Compound	Space group	Functional	Result	lab value
Ba2IrN2	No. 139	r2SCAN	reflectivity at 450 nm 29 %; reflectivity at 550 nm 22 %; reflectivity at 633 nm 20 %; reflectivity at 650 nm 19 %	-
Y2Mo3O12	Pba2	r2SCAN + spin-orbit coupling	electronic band gap at the r2SCAN+SOC level 3.98 eV	Y2Mo3O12 (phase not stated): optical gap 4.1 eV (undoped, sol-gel sample, absorbs water, optical absorption)
NbZn4	No. 74	r2SCAN	plasma frequency ωp 3.37 eV; rms Fermi velocity ⟨v_F²⟩^(1/2) 3.96 ×10⁵ m/s; λ × ρ0 19.3 ×10⁻¹⁶ Ω m²; plasma frequency along the direction where it is lowest 2.73 eV; largest intraband plasma frequency 3.95 eV; electrical resistivity times electron mean free path (ρ·λ) for transport along the best axis 15.0 ×10⁻¹⁶ Ω m²	-
K2PuBr4Cl2	C2/m	HSE06	theoretical band gap Eg 2.25 eV	-
tantalum oxynitride	No. 109	r2SCAN	volume 13.1 A^3/atom	TaON (P21/c): volume 10.76 Å³/atom (diffraction)
Rb2PbP2S6	No. 166	r2SCAN+rVV10	effective mass of electrons 0.17 m_e	-
ZrNi2Cu	No. 59	r2SCAN	ħω_p (intraband, unscreened) 4.24 eV; minimum unscreened ħω_p over polarizations 3.02 eV; lowest plasmon energy ħω_pl 14.73 eV; solar absorptance αs (opaque) 42 %; visible light transmittance of a 10 nm film 19 %; hyperbolic spectral bandwidth Δ(ħω) 0.00 eV	-
CdAsCl	No. 11	r2SCAN+rVV10	theoretical minimum direct energy gap 0.68 eV	-
Zr2NiPdCu2Ga2	No. 115	r2SCAN	reflectance dip wavelength 550 nm; reflectivity at the dip wavelength 42 %	-
NaCaAlSi2O7	No. 4	r2SCAN	ΔEf -3.10 eV atom⁻¹	-
Li2BiPuS4	No. 10	r2SCAN	volume 21.6 A^3/atom	-
ScNi4In	No. 216	r2SCAN	modulus of elasticity in shear 70.6 GPa; tensile modulus 185 GPa; negative ratio of transverse to axial strain 0.31; theoretical density 8.21 g/cm3; bulk modulus 164 GPa; elastic anisotropy (universal index) 0.20	-
Hf4AuSi4	No. 12	r2SCAN	elastic constant C11 318 GPa; elastic constant C12 103 GPa; elastic constant C13 80.7 GPa; elastic constant C22 256 GPa; elastic constant C23 124 GPa; elastic constant C33 276 GPa	-
Y3Sn2Si2	No. 12	r2SCAN	ħω_p (intraband, unscreened) 3.34 eV; minimum unscreened ħω_p over polarizations 2.94 eV; lowest plasmon energy ħω_pl 14.67 eV; solar absorptance αs (opaque) 48 %; visible light transmittance of a 10 nm film 27 %; hyperbolic spectral bandwidth Δ(ħω) 0.00 eV	-
MgSc2MoO6	No. 1	r2SCAN+U	average volume of magnesium atoms by Bader partitioning 4.8 Å^3; average volume of scandium atoms by Bader partitioning 8.5 Å^3; average volume of molybdenum atoms by Bader partitioning 10.7 Å^3; average volume of oxygen atoms by Bader partitioning 13.5 Å^3	-
YScFe10	Pmmm	r2SCAN	ΔEf 0.01 eV atom⁻¹	-